Computed values

r²SCAN gives Au3Ti2C (space group P6_3/mmc) a calculated band gap of 0.0 eV.
r²SCAN predicts that a H interstitial in Al7Au3Ca (space group R-3c) has an E_b of one added H atom of -0.17 eV, a relaxation volume of one H interstitial of 0.2 Å³ and a total magnetic moment of the cell with one extra H atom relative to the pristine cell of 0.00 μB.
r2SCAN+rVV10 gives Y5CuTe4 (space group I4/m) a bulk modulus B of 62 GPa.
r²SCAN predicts that the (110) surface of Mg5Ag4Ga2 (space group Pbam) has a surface energy σ of 0.9 J m⁻².
r²SCAN predicts that Al4PdF15 (space group C2) has a theoretical density of 3.77 g/cc, a signed distance to the hull of all other phases (positive above) of 39 meV per atom and a cohesive energy per atom of 4.94 eV atom⁻¹.
the study of doping limits (r2SCAN+rVV10, against HSE06's band edges) gives Si5C5H2 (space group P3m1) a p-type dopability limit above the valence band edge of -0.07 eV.
r2SCAN+rVV10 gives BeZn3Te4 (space group P-43m) a bulk modulus B of 54 GPa.
r2SCAN+U+rVV10 predicts that metavanadic acid (space group P-1) has a net magnetic moment μ of 0.0 Bohr magnetons per atom.
r²SCAN predicts that V2SiO4 (space group Fd-3m) has a V/N of 10 Å^3/atom.
r2SCAN+rVV10 gives the (110) AlIn3As4 surface (space group P-43m) a surface energy σ of 0.8 J m⁻².
r²SCAN predicts that the (10-17) NiMg3SbTe2 surface (space group R3m) (remark: on the Mg side of (10−17), next to Mg and Ni) has a final-state energy for H2 dissociation onto adjacent sites (r2SCAN) of -0.75 eV.
the study of adsorption in HSE06 (starting from r2SCAN's structures) gives the (102) Zr2GeSi3 surface (space group Amm2) (remark: on one of two sides that nearly tie) a HSE06 ΔE_ads(N) of -0.97 eV and a HSE06 adsorption energy of H relative to that of N of 0.37 eV.
r²SCAN gives W7Ge2 (space group I4/mmm) a calculated band gap of 0.0 eV.
derived from HSE06, and from the study of self-trapping (r2SCAN, with the carrier's self-interaction removed), with any spin-orbit correction predicts that K6Si2H5S4F (space group C2) has a calculated separation of the self-trapped hole level from the CBM (any SOC correction included in the gap) of 3.10 eV.
r²SCAN gives HgCd3O4 (space group I-42m) a formation enthalpy of -0.9 eV atom⁻¹.
the study of adsorption in HSE06+D4 (starting from r2SCAN's structures) predicts that the (001) FeMnLiO4 surface (space group P4_122) (slab: large) has an OH adsorption energy (HSE06+D4) of 0.70 eV.
r²SCAN gives HfLuO3Br (space group P2_1/c) a net magnetic moment μ of 0.0 Bohr magnetons per atom.
HSE06 with spin-orbit coupling, spins along c gives W4VMnSe12 (space group P-6) (spins: c) a HSE06 band gap including spin–orbit coupling of 0.46 eV and a signed inversion gap at the HSE06 level (positive if normal, negative if inverted) of 0.47 eV.
r²SCAN predicts that Ir4Fe3Li (space group P4/mmm) has a formation enthalpy of -0.2 eV atom⁻¹.
r²SCAN predicts that In5IrSm3 (space group P321) has a theoretical density of 8.92 g/cc, a signed distance to the hull of all other phases (positive above) of 76 meV per atom and a density of states at the Fermi energy of 0.40 per eV per atom.
r²SCAN gives the (101) SnPdNa surface (space group Pnma) a r²SCAN adsorption energy E_ads of molecularly adsorbed CO2 of -1.01 eV.
r²SCAN predicts that BaSrO2 (space group P4/mmm) has a formation enthalpy of -2.8 eV atom⁻¹.
a search for hops corrected in HSE06 (with a learned potential, which alone relaxed some or all structures) gives Mn5O8 (space group C2/m) (ion: Cu, by: interstitial, directions: 1) a HSE06 migration barrier of interstitial Cu along the lowest-energy path of 0.26 eV.
HSE06 gives V5MnNa18Cl36 (space group P-1) a formation enthalpy of -1.8 eV atom⁻¹.
r²SCAN predicts that SrPtO3 (space group Pnma) has an area-weighted mean surface energy from the Wulff construction of 0.76 J m⁻², a Wulff area ratio A_{hkl}/A_total for the dominant form of 61 %, a Wulff shape flatness of 1.2, a particle elongation (Gibbs–Wulff construction) of 2.82, a Wulff shape sphericity Ψ of 0.78 and a formation energy of a 5 nm nanoparticle of -1.608 eV atom⁻¹.
r²SCAN gives BiYO3 (space group Pnma) a calculated band gap of 3.3 eV. When BiYO3 (defective fluorite-type cubic, Fm-3m) is measured, the smallest direct gap is 3.6 eV (film, spectroscopic ellipsometry and optical transmission).
evGW0 from r2SCAN predicts that aluminium vanadate (space group P3_121) has a minimum direct band gap (evGW0) of 7.23 eV.
vdW-DF-cx predicts that ScTeO4H (space group P2_1/m) has a formation enthalpy of -2.0 eV atom⁻¹.
r²SCAN gives GeNb2Mo2S8 (space group Cmce) a theoretical density of 4.63 g/cc, a signed distance to the hull of all other phases (positive above) of 21 meV per atom and a cohesive energy per atom of 4.98 eV atom⁻¹.
r2SCAN+rVV10 predicts that ZnLaAsTe (space group P3m1) has a formation enthalpy of -1.1 eV atom⁻¹.
r²SCAN gives the (001) surface of Al5Ge (space group Cmmm) a surface energy σ of 0.9 J m⁻².
r²SCAN gives the (011) Ti6YLa5Sb6O36 surface (space group C2) a surface energy σ of 1.0 J m⁻².